formula & symmetry & system & lab value & theory & remark & volume [A^3/atom] \\
\hline
Ca2SeCl2 & R-3m, No. 166 & - & - & r2SCAN+rVV10 & - & 26.9 \\
magnesium tantalate (MgTa2O6) & P42/mnm, No. 136 & - & volume 11.38 Å³/atom (diffraction) & r²SCAN & - & 11.4 \\
CaNi2.5Zn2.5 & P6/mmm, No. 191 & statistically disordered mixed crystal & - & r²SCAN & - & 14.9 \\
Zr0.5Hf0.5SiO4 & I41/amd, No. 141 & statistically disordered mixed crystal & - & r²SCAN & - & 10.9 \\
Mo3SeCl7 & P3m1, No. 156 & - & - & r2SCAN+U+rVV10 & - & 24.6 \\
InGaN2 & I-42d, No. 122 & - & - & r²SCAN & - & 13.3 \\
Cu0.25Ag1.75CdSiS4 & Pmn21, No. 31 & statistically disordered mixed crystal & - & r²SCAN & - & 21.8 \\
Ba0.257Pb0.743Te & Fm-3m, No. 225 & statistically disordered mixed crystal & - & r2SCAN+rVV10 & - & 36.5 \\
Ag2ThI8 & C2/m & - & - & r2SCAN+rVV10 & - & 42.7 \\
Ag3As0.25P0.75O4 & P-43n, No. 218 & statistically disordered mixed crystal & - & r²SCAN & The cell didn't keep the structure that is given, since the atoms of one kind of site moved 0.28 Å together, so its values are those of a distorted form & 13.9 \\
alpha-alumina & - & - & volume 8.50 Å³/atom (diffraction) & r²SCAN & - & 8.5 \\
aluminum selenide (Al2Se3) & P3m1, No. 156 & - & Al2Se3 (Cc): volume 24.63 Å³/atom (diffraction) & r2SCAN+rVV10 & - & 23.0 \\
bismuth pentafluoride (BiF5) & I4/m, No. 87 & - & volume 15.26 Å³/atom (diffraction) & r2SCAN+rVV10 & - & 14.0 \\
CaLaPt & F-43m & - & - & r²SCAN & - & 29.6 \\
Gd0.25Y0.75AlO3 & Pnma & random alloy & - & r²SCAN & - & 10.2 \\
BaSr2Pt & Cmcm, No. 63 & - & - & r2SCAN+rVV10 & - & 39.5 \\
copper indium sulfide (CuInS2) & Pna21, No. 33 & - & CuInS2 (I-42d): volume 21.22 Å³/atom (diffraction) & r²SCAN & - & 21.2 \\
ZrSe1.519Te0.481 & P-3m1, No. 164 & statistically disordered mixed crystal & - & r2SCAN+rVV10 & - & 27.3 \\
monoclinic Cu2SiS3 & - & - & - & r²SCAN & - & 17.4 \\
Mn3.75Sc1.25Ge3 & P63/mcm, No. 193 & statistically disordered mixed crystal & - & r²SCAN & - & 16.1 \\
Ti2CBi & Pmmn, No. 59 & - & - & r2SCAN+rVV10 & - & 17.6 \\
Al0.75Ti0.25N & P63mc & random alloy & - & r²SCAN & - & 10.8 \\
GeS0.5Se1.5 & Fdd2, No. 43 & statistically disordered mixed crystal & - & r2SCAN+rVV10 & - & 28.2 \\
Cu2Zn0.75Mg0.25SiSe4 & Pmn21 & random alloy & - & r²SCAN & - & 21.3 \\
Ba2PtGa & R3m, No. 160 & - & - & r2SCAN+rVV10 & - & 37.4 \\
cubic ReO3 & Pm-3m & - & volume 13.02 Å³/atom (diffraction) & r²SCAN & - & 13.1 \\
Mg0.267Hf0.733Rh & Pm-3m, No. 221 & statistically disordered mixed crystal & - & r²SCAN & The cell didn't keep the structure that is given, since it was strained by 5%, so its values are those of a distorted form & 16.7 \\
Ge0.067Hg0.933Te & F-43m, No. 216 & statistically disordered mixed crystal & - & r2SCAN+rVV10 & - & 34.5 \\
Rh0.25Sn0.75S & Pnma, No. 62 & statistically disordered mixed crystal & - & r2SCAN+rVV10 & The cell didn't keep the structure that is given, since its atoms moved up to 2.5 Å from their sites, so its values are those of a distorted form & 21.9 \\
V0.125Ga0.875N & P63mc, No. 186 & statistically disordered mixed crystal & - & r²SCAN & - & 11.5 \\
beta-SnSe & Cmcm & - & SnSe (Fm-3m): volume 27.27 Å³/atom (diffraction) & r2SCAN+rVV10 & - & 26.4 \\
ZrS1.875Se1.125 & P21/m, No. 11 & statistically disordered mixed crystal & - & r2SCAN+rVV10 & - & 22.2 \\